Computed values

| Crystal | Symmetry | Case | observed | Theory | Remark | Result |
|---|---|---|---|---|---|---|
| calcium disulphide | Immm, no. 71 | - | - | PBEsol+D3(BJ) | doubtful: it includes the strain energy of another functional's geometry | enthalpy of formation -1.48 eV atom⁻¹ |
| K3GeSe3 | C2/m, no. 12 | -2.4% biaxial strain in the (010) plane | - | evGW@r2SCAN | - | calculated VBM–CBM gap 4.17 eV |
| CsRbGaInO4 | P2/m, no. 10 | - | - | r²SCAN | - | average electron effective mass 0.31 m0 |
| MgCd3S2Se2 | Pm, no. 6 | - | - | r²SCAN | - | enthalpy of formation -0.97 eV atom⁻¹ |
| RbLiWO4 | I-4, no. 82 | - | - | HSE | - | ρ 4.191 g/cm^3; mean nearest-neighbour (NN) spacing 1.972 Å; lattice parameter a 5.798 Å; c 8.021 Å; mean bond length between the Rb site and its 12 nearest neighbours 3.278 Å |
| NaLuS2 | R-3m | +3% biaxial strain in the (0001) plane, other dimensions held | - | r²SCAN | - | lowest optical phonon frequency at Γ (imaginary shown as negative) 107.9 cm-1; average electronic part of the relative permittivity 4.705; mean long-wavelength refractive index 2.169; n_e − n_o -0.287 |
| MgGa2SiN4 | I-42m, no. 121 | - | - | evGW@r2SCAN | - | calculated VBM–CBM gap 4.92 eV |
| Cu2SiS3 | Cmc21, no. 36 | +2.25% biaxial strain in the (010) plane | unstrained Cu2SiS3 (Cc): band gap 2.56 eV (powder) | HSE | - | calculated minimum vertical band gap 2.506 eV |